DFT results

According to PBE+D3(BJ), ordered GaTe0.5Se0.5 (P-6m2) has an a of 3.935 Å, a c lattice constant of 16.28 Å, a ρ_calc of 5.264 g cm⁻³, a mean distance to the closest neighbouring atom of 2.517 Å, a shortest Te nearest-neighbour distance of 2.641 Å and a longest Te–neighbour distance in the first coordination sphere of 2.641 Å. At the PET-MAD-S 1.6+D3(BJ) (machine-learned potential) level, LiSbF2Br2 (Pmn2_1) (remark: without LO-TO splitting) shows a highest optical phonon frequency at Γ of 394 1/cm. According to HSEsol, an atomically thin sheet of GeS (-1.2% uniaxial strain in its plane, at right angles to a shortest lattice vector) has an electron affinity (EA) of 3.0 eV. According to HSE06, trigonal Se (P3221) has a computed band-gap energy of 1.1 eV. Experimentally, it has a band gap of 1.85 eV. At the vdW-DF2 level, CuCo5 (P-62m) (+2.4% uniaxial strain along [1-100]) shows an average DOS within approximately ±0.2 eV of the Fermi level of 0.732 states/eV per atom, a spin polarisation near the Fermi level of -61.40 % and a highest spin magnetic moment among all atomic sites of 1.601 Bohr magnetons. At the PBE level, 6H-SiC (+1.5% biaxial strain in the (0001) plane) shows a min. optical phonon freq. at Γ (imag. as negative) of 140.8 1/cm, an average electronic part of the relative permittivity of 7.190, an orientationally averaged refractive index in the long-wavelength limit of 2.681 and an optical birefringence (extraordinary minus ordinary) of 0.017. As measured, unstrained SiC (6-layer polytype, P63mc) has a size of the birefringence of 0.043 (at 589 nm, Thibault's sodium-light value). As measured, unstrained SiC (6H, P63mc) has an electronic permittivity of 6.7 (300 K) and a refractive index of 2.655. According to GLLB-SC, Hf3SiO8 (C2/m) (+2% biaxial strain in the (010) plane) has a computed minimum direct band gap of 5.503 eV. At the PBE level, Nb2Ta2CN3 (P3m1) (+1% biaxial strain in the (0001) plane) shows a strain perpendicular to the (0001) plane of -0.511 %. According to MACE-MPA-0 (machine-learned potential), perovskite-type Sc3BIn has an enthalpy of formation of -0.4 eV atom⁻¹. According to r²SCAN, Fe2GeSi (P21) has a total magnetic moment per atom of 0.7 μB/atom. Experiment gives FeSi0.5Ge0.5 (alloy, P213) a saturation moment per atom of 0.1 μB (polycrystal, spontaneous moment). According to PBEsol, cubic perovskite ZrPbO3 (started as Pmmm) has a cell volume per atom of 14 A^3/atom. Measurements on ZrPbO3 (Pbam) find a volume of 14.25 Å³/atom (300 K, diffraction). At the PBEsol level, YH2Cl (P6/mmm) (remark: without LO-TO splitting) shows a highest optical phonon frequency at Γ of 1339 1/cm. At the r²SCAN level, NbTi3O8 (C222) shows a computed band-gap energy of 0.0 eV. At the HSE06 level, HfGeTi2O8 (P422) shows a computed minimum direct band gap of 1.688 eV. According to r²SCAN, Ni3Pt3Ge2Si (Pm) (-3% biaxial strain in the (001) plane) has an average DOS within approximately ±0.2 eV of the Fermi level of 0.239 states/eV per atom. At the PBEsol level, Ga2Se3 (P6_122) (at 6 GPa) shows a CBM effective mass of 0.34 m₀.